DFT results

At the rev-vdW-DF2 level, Al4PBi2Sb in Pmm2 shows a volume of 29 Å^3/atom.

At the PBEsol level, CuLi2AgS2 in P-6m2 (at a pressure of 8 GPa) shows a volume of 14 Å^3/atom.

At the SevenNet-0+D3(BJ) (machine-learned potential) level, La4LiGaO8 in C2/m shows a volume of 13 Å^3/atom.

At the PBEsol level, V2N in P-3m1 shows a volume of 10 Å^3/atom.

According to MEAM (force field), Co2Pd in P-3m1 (-0.75% uniaxial strain along [0001]) has a volume of 12 Å^3/atom.

At the GFN1-xTB (tight binding) level, Ge3Si in C2/m shows a volume of 24 Å^3/atom.

According to r2SCAN, AgIn5Te3 in P-62m has a volume of 30 Å^3/atom.

According to GFN1-xTB (tight binding), Ga3AlAs4 in P3m1 has a volume of 23 Å^3/atom.

According to PBE, hexagonal-diamond Ge in P63/mmc has a volume of 24 Å^3/atom. Experiment gives Ge (Fd-3m) a volume of 22.63 Å³/atom (298 K, diffraction).

At the AM05 level, Sr2GaTaO6 in Fm-3m shows a volume of 12 Å^3/atom. As measured, Sr2GaTaO6 (I4/m) has a volume of 12.27 Å³/atom (298 K, diffraction).

At the r²SCAN+rVV10 level, Ga4S3Te3 in C2/m shows a volume of 24 Å^3/atom.

At the r²SCAN+rVV10 level, Pd shows a volume of 15 Å^3/atom. As measured, it has a volume of 14.75 Å³/atom (diffraction).

At the PET-MAD-S 1.6 (machine-learned potential) level, Zr3BC2 in I4/mmm (at 16 GPa) shows a volume of 13 Å^3/atom.

At the GFN1-xTB (tight binding) level, SnGe in P6_3mc shows a volume of 28 Å^3/atom.

According to PET-MAD-S 1.6 (machine-learned potential), CaF2-type CoSi2 (under biaxial strain of +0.8% in the (001) plane) has a volume of 13 Å^3/atom. Measurements on unstrained CoSi2 (Fm-3m) find a volume of 12.87 Å³/atom (diffraction).

At the PBEsol level, AlAg in R-3m shows a volume of 16 Å^3/atom.

According to PBEsol, ZrMoP in P-62m has a volume of 16 Å^3/atom.

At the MACE-MPA-0 (machine-learned potential) level, Ga3Pt5 in Cmmm shows a volume of 15 Å^3/atom. Experiment gives Ga3Pt5 (Cmmm) a volume of 14.74 Å³/atom (diffraction).

According to PBEsol, CdPd2Pt in C2/m (under biaxial strain of +1.5% in the (100) plane) has a volume of 16 Å^3/atom.

According to r2SCAN, HgCd2MgS4 in P3m1 has a volume of 25 Å^3/atom.

According to PBE+U, VLa4LiO8 in Cmmm has a volume of 14 Å^3/atom.

At the PBEsol level, CdHgZnTe3 in P3m1 (-2.4% biaxial strain in the (0001) plane) shows a volume of 31 Å^3/atom.

According to optB88-vdW, PtSTe in R3m has a volume of 23 Å^3/atom.

At the vdW-DF2 level, Ti4ZnGaC2 in P-6m2 shows a volume of 15 Å^3/atom.

At the LDA level, Ag2ClI in Amm2 shows a volume of 23 Å^3/atom.

According to MACE-MPA-0 (machine-learned potential), CeRu2Si2 in I4/mmm (-1% biaxial strain in the (100) plane) has a volume of 17 Å^3/atom. Experimentally, unstrained CeRu2Si2 (I4/mmm) has a volume of 17.15 Å³/atom (diffraction).

At the r2SCAN level, inverse perovskite InLa3N (under biaxial strain of -1% in the (001) plane) shows a volume of 27 Å^3/atom. Experiment gives unstrained InLa3N (Pm-3m) a volume of 26.96 Å³/atom (diffraction).

According to vdW-DF-C09, WSnS4 in P-6m2 has a volume of 19 Å^3/atom.

According to PBE, ZrSi2O6 in C222 (at a pressure of 2 GPa) has a volume of 17 Å^3/atom.

At the PBEsol level, As3N5 in Imm2 (under biaxial strain of +1.2% in the (100) plane) shows a volume of 12 Å^3/atom.

At the PET-OMat-S (machine-learned potential) level, gamma-TiH in P42/mmc (at 7.5 GPa) shows a volume of 9 Å^3/atom.

According to r2SCAN, KGeAsI2 in P-6m2 (at 1.5 GPa) has a volume of 34 Å^3/atom.